First-principles data

PET-OMat-S (machine-learned potential) run on tetragonal Rb₂Ca₂AsSb [P4mm], Eu_Rb (next to 4 As, 4 Ca, 4 Rb and 2 Sb), doped at 1 in 8, biaxially strained by +1.5% in the (001) plane finished: substitution energy = 0.47 eV
r2SCAN+D3(BJ) run on monoclinic WMo₃S₂Se₆ [Cm], v_Mo⁰ (site 3 of 3), 24-atom cell, μi = μi(pure element) finished: ΔEf = 5.35 eV
DFT (r2SCAN) run on orthorhombic AlInGa₄N₆ [Cmm2] finished: CBM effective mass = 0.15 m_0
DFT (PBEsol) run on cubic Sc₄Ir₇Si₆ [Im-3m], Zr_Sc, on 1 of 8 sublattice sites finished: mean density of states in a window of roughly ±0.4 eV centred on EF = 0.425 states/eV per atom
B3LYP run on α-Si₃N₄ finished: calculated VBM–CBM gap = 6.74 eV; vs experimental value: optical gap = 5.6 eV (powder, diffuse reflectance edge)
DFT (r2SCAN) run on IrPd [R-3m], (11-20) surface, 9.5 Å film finished: electron work function = 4.91 eV
PET-OMat-S (machine-learned potential) run on trigonal TaNbCN [P3m1] finished: E_f = -0.76 eV per atom
DFT (PBEsol) run on monoclinic AgCu₇O₄ [P2/m], P_O (4-fold site), on 1 of 8 sublattice sites finished: calculated maximum gap around the Fermi energy = 0.204 eV, calculated HOMO-LUMO gap = 0.000 eV
r2SCAN+D3(BJ) run on 2H-SiC finished: calculated maximum gap around the Fermi energy = 2.657 eV, calculated HOMO-LUMO gap = 2.657 eV; vs experimental value: band gap = 3.33 eV (optical)
DFT (PBE) run on MgAl₂H₈, Cd_Al in a sheet, on 1 of 8 sublattice sites (remark: doubtful) finished: ionisation energy = 7.27 eV
rev-vdW-DF2 run on monoclinic InGa₅Te₆ [Cm], 2D slab, 1 ML finished: ionisation energy = 5.18 eV
HSE06@PBE run on monoclinic Hf₂SnS₆ [C2/m], 2D slab, N = 2 layers finished: ionisation energy = 7.13 eV
PET-MAD-S 1.6 (machine-learned potential) run on rhombohedral Ti₅CN₄ [R-3m], v_N⁰ (site 2 of 2), 40-atom cell, μi = μi(pure element) finished: ΔEf = 2.69 eV
DFT (PBEsol) run on trigonal MgGeNSb [P3m1], Nᵢ⁰, supercell of 36 atoms finished: displacement d_max of the most displaced host atom = 0.571 Å
HSE06@PBE run on HgAs2O6 [P-31m], (11-20) surface, 5.0 Å film finished: calculated lowest direct bandgap = 4.340 eV
PET-OMat-S (machine-learned potential) run on rhombohedral Cd₂SSe [R-3m], (11-20) facet, thickness t = 3.9 Å finished: E_surf = 0.30 J/m^2
DFT (r2SCAN) run on anti-CdI2-type Ti₂O, (10-10) facet, thickness t = 10.3 Å finished: electron work function = 3.76 eV
DFT (PBEsol) run on LiSbSe₂, Bi_Se (6-fold site) in a sheet, on 1 of 16 sublattice sites (remark: doubtful) finished: electron work function = 4.58 eV
HSE06@PBE run on monoclinic Al₂B₃P₅ [Cm], (010) facet, thickness t = 6.8 Å finished: calculated VBM–CBM gap = 1.49 eV
DFT (PBEsol) run on M-YTaO₄, (010) facet, thickness t = 16.6 Å finished: ionisation energy = 6.97 eV
DFT (PBE) run on NbVO5 [Cm], (010) surface, 9.2 Å film finished: calculated lowest direct bandgap = 1.753 eV
rigid-ion Morse (force field) run on rutile GeO₂, (101) facet, thickness t = 4.8 Å finished: E_surf = 2.00 J/m^2
DFT (PBE) run on orthorhombic MgZnTe₂ [Pmc2₁], (110) facet, thickness t = 7.8 Å finished: electron affinity χ = 3.44 eV
HSE03 run on cubic MgO [Fm-3m], (001) facet, thickness t = 12.6 Å finished: electron affinity χ = 1.45 eV; vs experimental value: MgO (rocksalt, Fm-3m): electron affinity = 0.85 eV (300 K)